First-principles data

Co9 S2 Se6 in Fm3̄m | r2SCAN | K0: 57 GPa
CsHf20HTe8 in Pm | r²SCAN+rVV10 | K0: 36 GPa
Ti2TaO2N in Amm2 | r2SCAN | K0: 250 GPa
C6 Hf5 Ti1 in P3̄m1 | r2SCAN | K0: 246 GPa
As6 Gd1 S36 Sb17 in P1 | r²SCAN+rVV10 | K0: 23 GPa
Al2 C2 Sr1 in I4/mmm | r2SCAN | K0: 97 GPa
C6 Ni2 O15 Rb2 in R3̄c | r²SCAN+U | K0: 38 GPa
Mg1 Sb2 Te4 in Fd3̄m | r²SCAN+rVV10 | K0: 43 GPa
LuReC2 in P63/mmc | r2SCAN | K0: 273 GPa
B8 Ba24 Ir1 O24 P7 in P3̄m1 | r2SCAN | K0: 49 GPa
Sr9Lu3ScGa2O18 in P-3c1 | r2SCAN | K0: 113 GPa
Al1 Ca2 Mg1 O8 Sc1 Si1 in P2₁/m | r2SCAN | K0: 115 GPa
Fe1 Ru2 Ta1 in Fm3̄m | r2SCAN | K0: 254 GPa
Ba5 Ho8 Mn4 O21 in I4/m | r²SCAN+U | K0: 128 GPa
Al8 Cl8 O7 in Cmm2 | r²SCAN+rVV10 | K0: 51 GPa
rocksalt thorium mononitride | PBEsol | K0: 193 GPa; vs lab value: bulk modulus = 175 GPa (high-pressure X-ray diffraction)
B1 Ga2 Pd6 in Fm3̄m | PBEsol | K0: 183 GPa
B1 Hf2 O1 in R3̄m | r2SCAN | K0: 191 GPa
Hf2 Mg1 N4 Sc1 in Pmma | r2SCAN | K0: 232 GPa
Ca1 K3 Mn4 O16 Sr1 Y3 in Cm | r2SCAN | K0: 116 GPa
Br1 Fe2 Tm2 in P6₃/mmc | r2SCAN | K0: 68 GPa
Ca3Cd2As2Se2 in Pnnm | r2SCAN | K0: 41 GPa
Br1 Cd1 I3 In1 Li1 in Pnma | r2SCAN | K0: 12 GPa
orthorhombic lanthanum indate | r2SCAN | K0: 159 GPa